Computed values

DFT (PBEsol) gives Bi2FeAlO6 (space group R3, rhombohedral) (uniaxial strain ε = -1% along [0001]) (remark: not the ground state) a net magnetic moment of 0.50 μB/atom.
DFT (PBEsol) predicts that Mn2NiGaN (space group P4/mmm) has a net magnetic moment of 0.66 μB/atom.
SCAN gives L12 TiCo3 (space group Pm-3m) (remark: doubtful) a net magnetic moment of 0.73 μB/atom.
Measurements on SrRuO3 (Pnma) find a saturation moment per atom of 0.32 μB. DFT (PBE) gives cubic SrRuO3 (space group Pm-3m, cubic) a net magnetic moment of 0.36 μB/atom.
DFT (PBE) gives CaCrO2 (space group P4/mmm) a net magnetic moment of 0.00 μB/atom.
LDA+U predicts that TiBrCl (space group P4/nmm, tetragonal) has a net magnetic moment of 0.67 μB/atom.
DFT (PBEsol) gives CrH2 (space group Fm-3m) (remark: not the ground state; doubtful) a net magnetic moment of 0.00 μB/atom.
WC gives MnSe (space group I-4m2, tetragonal) ((110) in-plane biaxial strain of -1.2%) a net magnetic moment of 0.00 μB/atom.
DFT (PBEsol) predicts that BaMoS3 (space group P63/mmc, hexagonal) ((11-20) in-plane biaxial strain of +0.8%) has a net magnetic moment of 0.26 μB/atom.
DFT (PBE) gives V3Mn3Ga2N2 (space group P-4m2, tetragonal) (-1.5% (110) biaxial strain, out-of-plane dimension fixed) a net magnetic moment of 0.36 μB/atom.
PBE+D3(BJ) predicts that NbWV2S8 (space group P-6m2, hexagonal) (antiferromagnetic order between adjacent (0001) planes) has a net magnetic moment of 0.00 μB/atom.
DFT (PBE) predicts that Mn2Ag4GaPb (space group R-3m, rhombohedral) has a net magnetic moment of 1.05 μB/atom.
DFT (PBEsol) gives MnP2O7 (space group P63/m, hexagonal) (antiferromagnetic order between adjacent (0001) planes) a net magnetic moment of 0.00 μB/atom.
DFT (PBEsol) gives LiCoF4 (space group P21/c, monoclinic) (ferromagnetically ordered) a net magnetic moment of 0.67 μB/atom.
Measurements on Fe0.25Co0.25Ni0.25Pd0.25 (alloy, Fm-3m) find a saturation moment per atom of 1.458 μB (50 K, isothermal magnetization curve). DFT-LDA gives FeCoPdNi (space group P4mm) a net magnetic moment of 1.34 μB/atom.
revPBE gives Ge2VSbTe5 (space group P3m1) (+1.6% biaxial strain in the (0001) plane, other dimensions held) a net magnetic moment of 0.23 μB/atom.
DFT (PBEsol) gives MgCu4O5 (space group P63mc, hexagonal) a net magnetic moment of 0.01 μB/atom.
DFT-LDA gives Ca2RuO4 (space group Cmce, orthorhombic) a net magnetic moment of 0.15 μB/atom.
Experiment gives unstrained GdPd3 (cubic AuCu3 type, Pm-3m) a saturation moment per atom of 1.75 μB (1.8 K, isothermal magnetisation). r2SCAN meta-GGA predicts that GdPd3 (space group Pm-3m, cubic) (+1.6% (110) biaxial strain, out-of-plane dimension fixed) has a net magnetic moment of 1.81 μB/atom.
As measured, FeCo2Ge (Fm-3m) has a saturation moment per atom of 1.498 μB (polycrystal, saturation magnetization). DFT (PBE) gives Heusler FeCo2Ge a net magnetic moment of 1.38 μB/atom.
DFT-LDA gives TiVS4 (space group P-3m1, trigonal) ((0001) in-plane biaxial strain of -0.8%) a net magnetic moment of 0.06 μB/atom.
DFT (PBE) predicts that MoCoZn2 (space group P4/mmm, tetragonal) (+6.75% shear, axes [001] and [110]) has a net magnetic moment of 0.42 μB/atom.
DFT (PBEsol) predicts that Ba2FeNbO6 (space group I4/mmm, tetragonal) has a net magnetic moment of 0.49 μB/atom.
optB88-vdW gives VReS4 (space group P-3m1) (+1.5% biaxial strain in the (0001) plane, other dimensions held) a net magnetic moment of 0.11 μB/atom.